We ran PBE+D3(BJ) on B7N8Sc (Cm, #8) and found that its shortest distance from B to its first shell of neighbours is 1.390 Å and its longest distance from B to its first shell of neighbours is 1.666 Å.

We ran DFT-PBE on Fe2Ga7Ho2Sm (Amm2, #38) and found that its volume is 19.0 Å³ per atom.

When CdF6Sn (R-3, #148) (+1.5% (0001) biaxial strain) is calculated with DFT (LDA) (remark: doubtful: it relaxed to a cell whose proportions differ from the given one's by over 8%), the theoretical band gap is 3.57 eV.

When zinc silicon nitride (R3m, #160) is calculated with vdW-DF-C09, the hole mass (harmonic mean over directions) is 0.554 m_e, the shear modulus (Hill average) is 90.63 GPa, the Young's modulus (Hill average) is 232.2 GPa, the elastic constant C11 is 316.7 GPa and the elastic constant C12 is 107.8 GPa.

When GeO8SiSn2 (P2/m, #10) is calculated with rigid-ion Morse (force field), the bulk modulus is 253 GPa.

When CHf6N5 (C2/m, #12) is calculated with DFT-r2SCAN, the lattice constant a is 13.99 Å, the lattice constant b is 3.204 Å, the lattice constant c is 6.405 Å, the density is 13.70 g/cm³, the mean distance to the nearest neighbour is 2.241 Å and the β of the conventional cell is 103.3 °.

When O6SnSr2Ti (P4/mmm, #123) (under 4 GPa) is calculated with DFT (LDA), the change in volume is -2.038 %.

When O5SnTe (Pnma, #62) is calculated with DFT-HSE06, the theoretical band gap is 0.81 eV.

When In6S3Se2Te (Cm, #8) (uniaxial strain ε = -2.4% along [100]) is calculated with HSE06@PBE, the theoretical band gap is 1.16 eV.

We ran DFT-PBEsol on Co2MoSi2V (Pmn2_1, #31) (-1.5% (001) biaxial strain) and found that its density of states within about 0.4 eV of the Fermi level is 0.724 states/eV per atom and its mean in-plane stress, positive in tension is -6.815 GPa.

We ran PET-MAD-S 1.6 (machine-learned potential) on HgPbSeTe (R3m, #160) (remark: without LO-TO splitting) and found that its highest zone-center phonon is 123 cm⁻¹.

We ran PBE+D3(BJ) on PtS4Zr (P2/m, #10) (-0.8% (100) biaxial strain) and found that its lowest optical phonon at the zone centre (negative if imaginary) is -119.0 cm⁻¹.

We ran DFT-PBE on InAlAsSb (Pmm2) (-1.2% biaxial strain in the (001) plane) and found that its volume is 29.1 Å³ per atom.

When RbNaO (P4/nmm) is calculated with revPBE+D3(BJ), the hole mass (harmonic mean over directions) is 2.881 m_e.

We ran DFT-PBEsol on LiMg14Sn (Amm2, #38) and found that its density is 2.180 g/cm³, its mean distance to the nearest neighbour is 3.122 Å, its lattice constant a is 10.20 Å, its lattice constant b is 6.338 Å, its lattice constant c is 10.99 Å and its mean distance from the Sn site to its 12 nearest neighbours is 3.147 Å.

When AgAu2O4V (C2/c, #15) is calculated with PBE+U, the volume is 17.1 Å³ per atom.

We ran rigid-ion Morse (force field) on ilmenite-type zinc tin trioxide (R-3, #148) (+0.5% (0001) biaxial strain) and found that its energy relative to the unstrained cell is 0.610 meV/atom and its mean in-plane stress, positive in tension is 1.729 GPa.

When MgGeSn4O6 (P4mm) (at 1.5 GPa) is calculated with HSE06@PBE, the theoretical band gap is 0.90 eV.

When Hf2YZr (P-6m2, #187) (under 0.5 GPa) is calculated with vdW-DF-C09, the theoretical band gap is 0.00 eV.

When PtSe4Ti (P2/m, #10) is calculated with DFT-r2SCAN (remark: doubtful: it includes the strain energy of another functional's geometry), the formation energy is -0.77 eV per atom.

When BiLi2NbO6 (R3, #146) ((0001)-plane biaxial strain: -1.5%, cell clamped out of plane) is calculated with MACE-MPA-0 (machine-learned potential), the energy relative to the unstrained cell is 3.919 meV/atom and the mean in-plane stress, positive in tension is -3.724 GPa.

When BrIMg (P3m1, #156) (uniaxial strain ε = +0.8% along [11-20]) is calculated with DFT (LDA), the energy relative to the unstrained cell is 0.245 meV/atom and the uniaxial stress, positive in tension is 0.396 GPa.

We ran DFT-PBE on VSi2C2Sn (P3m1) and found that its magnetic moment is 0.32 μB per atom.

When MoO6Re (P4/mmm, #123) is calculated with DFT-r2SCAN, the density of states within about 0.2 eV of the Fermi level is 0.157 states/eV per atom.

Measurements on ZnTe (P63mc) at ambient pressure find a = 4.27, c = 6.99 Å (diffraction). Measurements on ZnTe (cubic, F-43m) at ambient pressure find a density of 5.72 g/cm³ (298 K). When wurtzite zinc telluride (P6_3mc, #186) (under 2 GPa) is calculated with DFT-PBEsol, the lattice constant a is 4.227 Å, the lattice constant c is 6.965 Å, the density is 5.947 g/cm³, the mean distance to the nearest neighbour is 2.595 Å, the shortest distance from Zn to its first shell of neighbours is 2.595 Å and the longest distance from Zn to its first shell of neighbours is 2.599 Å.

When Ti4WC5 (R-3m) (+2% uniaxial strain along [0001], other dimensions held) is calculated with DFT-PBEsol, the mean distance to the nearest neighbour is 2.157 Å, the shortest distance from Ti to its first shell of neighbours is 2.149 Å and the longest distance from Ti to its first shell of neighbours is 2.179 Å.

We ran DFT-r2SCAN on SiV (F-43m, #216) and found that its volume is 21.4 Å³ per atom.

We ran SevenNet-l3i5 (machine-learned potential) on BaCaHf2O6 (Pmm2, #25) and found that its formation energy is -3.33 eV per atom.

Measurements on Pd (Fm-3m) at ambient pressure find a volume of 14.75 Å³/atom (diffraction). When Pd (Fm-3m) (at 4.5 GPa) is calculated with DFT-r2SCAN, the volume is 14.6 Å³ per atom.

As measured, CrSb (P63/mmc) has a formation enthalpy of -6 kJ/mol (give or take 0.028, at 298 K, by direct synthesis calorimetry). When NiAs-type chromium monoantimonide is calculated with DFT-PBEsol, the formation energy is 0.15 eV per atom.

When CoNiRuSi6 (Imm2, #44) is calculated with DFT (LDA), the theoretical band gap is 0.00 eV.

We ran DFT (LDA) on CoGe3Ni3Si (Pm, #6) and found that its theoretical band gap is 0.00 eV.